Q: What does MACE-MPA-0 (machine-learned potential) give for Pt2Al3 (No. 164) (at 5 GPa)?
A: The mean atomic volume is 15.7 Å³/atom.

Task: estimate the PET-OMat-S (machine-learned potential) result for ordered W0.5Mo0.5O3 (No. 51).
Answer: mean atomic volume 14.3 Å³/atom

Task: estimate the PET-MAD-S 1.6 (machine-learned potential) result for CoNiGeSi (No. 4) (+3% uniaxial strain along [010]).
Answer: mean atomic volume 11.6 Å³/atom

Task: estimate the PET-OMAD-S (machine-learned potential) result for Ag5PS4Cl2 (No. 38) (+1% uniaxial strain along [001]).
Answer: mean atomic volume 20.6 Å³/atom
Experimentally, unstrained Ag5PS4Cl2 (Amm2) has a volume of 21.53 Å³/atom (diffraction).